Simulation summary

PET-OMat-S+D3(BJ) (machine-learned potential) run on ordered W0.5Mo0.5S2 (P-6m2), +1.5% biaxial strain in the (0001) plane finished: volume = 18.0 Å^3/atom
MACE-MPA-0 (machine-learned potential) run on Na2CdSnS4 (I-42m) finished: volume = 23.3 Å^3/atom
PET-OMat-S (machine-learned potential) run on ordered AlAs0.5Sb0.5 (R3m) finished: volume = 26.8 Å^3/atom
PBE run on SnGe3Si2N8 (Pm) finished: volume = 12.7 Å^3/atom
r²SCAN run on zinc telluride (P6_222) finished: volume = 25.9 Å^3/atom [observed: ZnTe (F-43m): volume 28.22 Å³/atom (diffraction)]
rSCAN run on NbRu2Mn (Fm-3m) finished: volume = 14.7 Å^3/atom
MACE-MPA-0 (machine-learned potential) run on LaRh2InPb (I4mm) finished: volume = 23.6 Å^3/atom
PBE run on KPd2O3 (R-3m), +1% biaxial strain in the (0001) plane finished: volume = 17.6 Å^3/atom [observed: unstrained KPd2O3 (R-3m): volume 16.66 Å³/atom (293 K, diffraction)]